* C₄H₁₀Cl₂N₆O₄Zn (P2₁/c), at 8 GPa: BEEF-vdW V/N 9 A^3/atom; vs experiment: C4H10Cl2N6O4Zn (P21/c) at ambient pressure: volume = 10.23 Å³/atom (diffraction)
* CaAuF5 (P-1): DFT (PBEsol) V/N 17 A^3/atom
* SrCaSnGeSe₄ (P1̄): r²SCAN+rVV10 V/N 27 A^3/atom
* iron(II) sulfide (P6̄m2), at 3 GPa: DFT-LDA (remark: not the ground state) V/N 12 A^3/atom; vs experiment: FeS (P-62c) at ambient pressure: volume = 15.11 Å³/atom (diffraction)
* Fe₂WCSn (P4/mmm), (001)-plane biaxial strain: +1%: DFT-LDA V/N 12 A^3/atom
* C₁₆H₂₄Cl₂N₂O₄ (P1̄), (001)-plane biaxial strain: -2%: r²SCAN+D3(BJ)-ATM V/N 8 A^3/atom; vs experiment: unstrained C16H24Cl2N2O4 (P-1): volume = 8.71 Å³/atom (100 K, diffraction)
* C₈H₄N₂S₂ (P2₁/c), at 6 GPa: PET-OMAD-S+D3(BJ) (machine-learned potential) V/N 9 A^3/atom; vs experiment: C8H4N2S2 (P21/c) at ambient pressure: volume = 11.69 Å³/atom (153 K, diffraction)
* SnIn₄Te₇ (P3̄m1): rev-vdW-DF2 V/N 31 A^3/atom
* Nb₄W₂Ta₃ (P3̄m1): DFT (PBEsol) V/N 17 A^3/atom
* GaSc₂N₃ (Amm2): DFT (PBEsol) V/N 12 A^3/atom
* Pb₃Ge₆C (R3m): DFT (PBEsol) V/N 22 A^3/atom
* L21 TaCo₂Al, (110)-plane biaxial strain: -2%: OFR2 V/N 12 A^3/atom
* MgTaOs₂ (P4/mmm): r2SCAN meta-GGA V/N 15 A^3/atom
* zinc tin nitride (R3m), initial space group Cm: r²SCAN+D3(BJ) V/N 13 A^3/atom
* hcp Al (P63/mmc), at 5 GPa: TM V/N 15 A^3/atom; vs experiment: Al (Fm-3m) at ambient pressure: volume = 16.41 Å³/atom (diffraction)
* SnGe₄Te₅ (C2/m): r2SCAN meta-GGA V/N 28 A^3/atom
* Rb2TlScCl6 (P4/mmm): r2SCAN meta-GGA V/N 33 A^3/atom
* Y2NiPdGa (Imm2): DFT (PBEsol) V/N 19 A^3/atom
* ZrAuSn (Pnma): DFT (PBEsol) V/N 20 A^3/atom
* Cu₄P₃S₄ (P1̄): DFT (PBEsol) V/N 18 A^3/atom
* Ge₅Si₂ (R3m), at 6 GPa: SevenNet-l3i5 (machine-learned potential) V/N 21 A^3/atom
* carbon disulfide (P4₂/mnm): r²SCAN+D3(BJ) V/N 27 A^3/atom
* SbI₃Cl₈ (P1̄): rev-vdW-DF2 V/N 32 A^3/atom; vs experiment: volume = 31.29 Å³/atom (diffraction)
* CaMgGa₂Al (I4̄m2): DFT (PBEsol) V/N 21 A^3/atom